First-principles data

compound	space group	case	method	remark	result	measured
Ir4Sb4TeS3	R3, No. 146	-	MS-B86bl	-	onset of strong absorption (10 per μm) 1.775 eV; reflectance at 589 nm 48.78 %; refractive index at 589 nm 5.320; extinction coefficient at 589 nm 1.266; refractive index at 193 nm 1.784; extinction coefficient at 193 nm 2.619	-
CS2	Pa-3, No. 205	(001) in-plane biaxial strain of +1.6%, no out-of-plane cell relaxation	rev-vdW-DF2	-	energy relative to the unstrained cell 0.281 meV/atom; mean in-plane stress, positive in tension 0.220 GPa	-
dhcp Pd	-	-	DFT (r2SCAN)	-	density of states within about 0.2 eV of the Fermi level 2.108 states/eV per atom; mean Fermi velocity 2.387 10⁵ m/s	-
Ge4SSe2Te	P4/mmm, No. 123	-	DFT (PBEsol)	-	bulk modulus 64 GPa	-
cubic Hf3N4	I-43d, No. 220	ε = +2.4% along [111], all other strain components zero	HISS	-	computed band gap 2.46 eV	unstrained Hf3N4 (I-43d): band gap 1.8 eV (at an unstated temperature, by x-ray absorption and emission)
Ni2CoAl4	P4/mmm, No. 123	-	MS1	-	magnetic moment 0.20 μB/atom	-
chalcopyrite-type ZnSiP2	-	-1.6% (110) biaxial strain	evGW0@r²SCAN	-	computed band gap 1.86 eV	unstrained ZnSiP2 (I-42d): band gap 2.07 eV (experimental pseudodirect gap quoted from Landolt-Börnstein)
Cu2AlGaO4	R-3m	-	GAM	-	volume 11.2 Å³/atom	-
Ba2FePbO6	Fm-3m	at 12 GPa	hybrid DFT (HSE06)	not the ground state	density of states within about 0.2 eV of the Fermi level 0.086 states/eV per atom; spin polarisation near the Fermi level 100 %; largest spin moment on one atom 3.575 μB	-
AuCo5Sn6	P-3m1	-	DFT (PBEsol)	-	computed band gap 0.00 eV	-
Ta3As4	I4/mmm	-	DFT (r2SCAN)	-	density of states within about 0.2 eV of the Fermi level 0.341 states/eV per atom	-
Bi2TeO6	Cmce, No. 64	under 6 GPa	hybrid DFT (HSE06)	-	onset of strong absorption (10 per μm) 4.240 eV; reflectance at 589 nm 15.32 %; refractive index at 589 nm 2.286; extinction coefficient at 589 nm 0.000; refractive index at 193 nm 3.111; extinction coefficient at 193 nm 1.099	-
SrRuO3	P6_3mc, No. 186	under 10 GPa	hybrid DFT (HSE06)	-	density of states within about 0.2 eV of the Fermi level 0.470 states/eV per atom	-
HfCr2AlC2	P6_3/mmc, No. 194	-	DFT (r2SCAN)	-	elastic constant C13 71.45 GPa; elastic constant C33 277.6 GPa; elastic constant C44 100.1 GPa; largest spin moment on one atom 1.986 μB; Poisson's ratio (Hill average) 0.215; longitudinal speed of sound in a polycrystal 6.322 km/s	-
VFe4AlSi2	R-3m	R-3m order with 50% unlike pairs	DFT (r2SCAN)	-	density of states within about 0.4 eV of the Fermi level 0.412 states/eV per atom; energy relative to the R-3m order with 100% unlike pairs 54.45 meV/atom	-
YAuPd4	F-43m, No. 216	-	hybrid DFT (HSE06)	-	volume 17.4 Å³/atom	-
MgSn2ZnTe4	P2/m	-	PET-MAD-S 1.6 (machine-learned potential)	-	volume 28.5 Å³/atom	-
Ag2MgSiS2Se2	C2	-	PET-MAD-S 1.6 (machine-learned potential)	-	lowest optical phonon at the zone centre (negative if imaginary) 41.27 cm⁻¹	-
CuPtI6	C2/m	-	PBEsol+DMFT	-	largest lasting moment of a d shell in the paramagnet 0.008 μB; largest instantaneous moment of a d shell 0.160 μB; mass enhancement of the quasiparticles 1.000	-
Pd3NiSn2Sb6	R-3	+1.5% biaxial strain in the (10-10) plane	vdW-DF-C09	-	density of states within about 0.4 eV of the Fermi level 0.433 states/eV per atom	-
Cs3Tl2GaO6	C2/m, No. 12	+0.75% (010) biaxial strain	DFT (r2SCAN)	-	energy relative to the unstrained cell 0.632 meV/atom; mean in-plane stress, positive in tension 0.929 GPa	-
KGa6	Pm-3m, No. 221	-	N12	-	computed band gap 0.00 eV	-
Ti2Nb2Si3	R-3m, No. 166	-	DFT (r2SCAN)	-	volume 17.0 Å³/atom	-
Zr4TiC2Se	P-6m2, No. 187	-	DFT (PBEsol)	-	bulk modulus 137 GPa	-
GaInAl2N4	C2/m	on the lattice of ScInAl2N4	DFT (r2SCAN)	-	computed band gap 2.30 eV	-
Ga2TeSe	P3m1	P3m1 order with 33% unlike pairs	MS1	-	hole mass (harmonic mean over directions) 0.292 m_e	-
HfZr3CN2	Imm2, No. 44	-	mBEEF	doubtful: it includes the strain energy of another functional's geometry	formation energy -1.37 eV/atom	-
KIF6	R-3m, No. 166	-	DFT (r2SCAN)	-	density 3.307 g/cm³; mean distance to the nearest neighbour 2.132 Å; lattice constant a 5.567 Å; lattice constant c 15.71 Å; mean distance from the K site to its 12 nearest neighbours 3.132 Å	-
Mg2Sn2SbPAs2	P1	-	hybrid DFT (HSE06)	-	computed band gap 1.16 eV	-
ScGaO3	R-3c, No. 167	-	hybrid DFT (HSE06)	-	computed smallest direct gap 5.582 eV	-
GeSb4STe6	P-3m1	-	DFT (r2SCAN)	doubtful: the gap is so narrow that the bands may be inverted	electron effective mass 0.12 m_e	-
Rb2LiRhF6	Fm-3m, No. 225	-	DFT (PBEsol)	doubtful	hole mass (harmonic mean over directions) 5.659 m_e	-